Computed values

With HISS, we obtain for a (10-10)-oriented film of Hf<sub>6</sub>Sb<sub>2</sub>As (~13 Å thick, indexed on the ordered crystal's axes, outermost Hf replaced by Nb) a vacuum work function of 4.06 eV.

Calculations on a (10-10)-oriented film of TiPdIn (thickness ≈ 8 Å, Ga substituted for the outermost In) with r²SCAN yield an average DOS within approximately ±0.2 eV of the Fermi level of 0.810 states/eV per atom.

With HISS, we obtain for the (10-10) face of RuAl<sub>6</sub>Si<sub>2</sub> in P-62m, hexagonal (film 17.5 angstroms in thickness) (remark: doubtful: it includes the strain energy of another functional's geometry) a surface energy γ of 0.80 J m-2.

Measurements on Sr2TiO4 (I4/mmm) find a band gap of 3.33 eV (Ruddlesden-Popper n=1 layered perovskite, tetragonal, powder, UV-Vis diffuse reflectance). With HISS, we obtain for Ruddlesden-Popper Sr2TiO4 in I4/mmm a calculated band gap of 4.30 eV.

With r²SCAN, we obtain for Bi substituting for Ni in delta-Al3Ni2 in P-3m1 (1 in 12) a unit-cell parameter a of 4.083 Å, a c of 4.936 Å, a mean dopant-site bond length (CN = 11) of 2.801 Å and an atomic volume change ΔΩ/Ω<sub>0</sub> of 5.490 %.

When CeO2 (Fm-3m) is measured, the band gap is 3.19 eV. Calculations on ceria (CeO<sub>2</sub>) in Fm-3m, cubic with PBE0 yield a calculated largest energy gap near the Fermi level of 4.336 eV and a calculated energy gap between occupied and unoccupied states of 4.336 eV.

Calculations on substitutional oxygen on the nitrogen site (site 2 of 3) in SrZnC<sub>2</sub>N<sub>4</sub> in P2<sub>1</sub>/m, monoclinic (on 1 of 16 sublattice sites) with PBEsol yield a substitution energy of -0.74 eV.

With r2SCAN+D3(BJ), we obtain for GaSI in Pmn2<sub>1</sub>, orthorhombic a bulk modulus of 19 GPa.